- NiRuBe2 (Fm-3m): r²SCAN magnetic moment 0.00 μB/atom
- tetragonal Cu₂GaAlSe₄ (#121): r²SCAN volume 21.7 Å^3/atom
- orthorhombic U₃Co₂Si₇ (#65): r²SCAN volume 16.4 Å^3/atom
- triclinic Na₃VNF₅ (#2): r²SCAN+U E_form -2.62 eV/atom
- Bi2Hf5S13 (C2/m): HSE calculated minimum direct energy gap 1.72 eV
- NiBO3 (R-3), compare: mixture: GGA-PBE equilibrium volume V_0 (GGA-PBE) 8.49 Å^3/atom, ΔE_f (PBE) -1.488 eV/atom, highest PBE-calculated magnetic moment on any atom 1.34 Bohr magnetons
- orthorhombic Hf₃Os₂Ge₃ (#63): r²SCAN magnetic moment 0.00 μB/atom
- CaBe2(BO3)2 (Fddd): r²SCAN E_form -2.87 eV/atom
- trigonal Hf₄TiN₄Cl (#164), nonmagnetic calculation: GGA-PBE density 10.34 g/cm³, cohesive energy 6.93 eV/atom, total density of states (TDOS) at E_F 0.40 per eV per atom
- TlSbSe2 (P21/m): GGA-PBE E_form -0.34 eV/atom
- hexagonal La₂ZnSi₃ (#187): r²SCAN compression modulus 82 GPa
- tetragonal Ag₂BaSe₂ (#139): r²SCAN density 6.77 g/cm³, formation energy ΔE_cp relative to the most competing phases 18 meV atom⁻¹, cohesive energy 3.60 eV/atom
- tetragonal SrBe₂F₆ (#140): GGA-PBE E_form -3.44 eV/atom
- monoclinic FeNiAs₄ (#10): r²SCAN volume 15.7 Å^3/atom
- trigonal LiCaGa₂Ge₂ (#164): GGA-PBE calculated electronic band gap 0.00 eV
- hexagonal NbWC₂ (#187): GGA-PBE density 11.31 g/cm³, formation energy ΔE_cp relative to the most competing phases 219 meV atom⁻¹, cohesive energy 7.91 eV/atom, total density of states (TDOS) at E_F 0.53 per eV per atom
- tetragonal Ba₂Ca₂Fe₄O₉ (#139), transition: Néel: PBE force theorem, mean field mean-field T_N from force-theorem exchange parameters 1356 K
- hexagonal bismuth phosphate (#152): GGA-PBE volume 15.8 Å^3/atom; vs expt.: volume 15.08 Å³/atom (diffraction)
- monoclinic CH₃B₃O₃ (#5): GGA-PBE density 0.96 g/cm³, formation energy ΔE_cp relative to the most competing phases 86 meV atom⁻¹, cohesive energy 5.49 eV/atom
- NiPtAl2 (Fm-3m): GGA-PBE density 9.46 g/cm³, formation energy ΔE_cp relative to the most competing phases 36 meV atom⁻¹, cohesive energy 5.10 eV/atom, total density of states (TDOS) at E_F 0.39 per eV per atom
- orthorhombic NbMnAs (#62): GGA-PBE E_form -0.45 eV/atom
- Hf5Ga3 (P63/mcm): GGA-PBE E_form -0.44 eV/atom; vs expt.: formation enthalpy -363.2 kJ/mol (298 K, direct synthesis calorimetry)
- monoclinic FeSb₂Se₄ (#12): r²SCAN+rVV10 calculated minimum direct energy gap 0.63 eV
- cubic Rh₂As (#225): GGA-PBE volume 15.7 Å^3/atom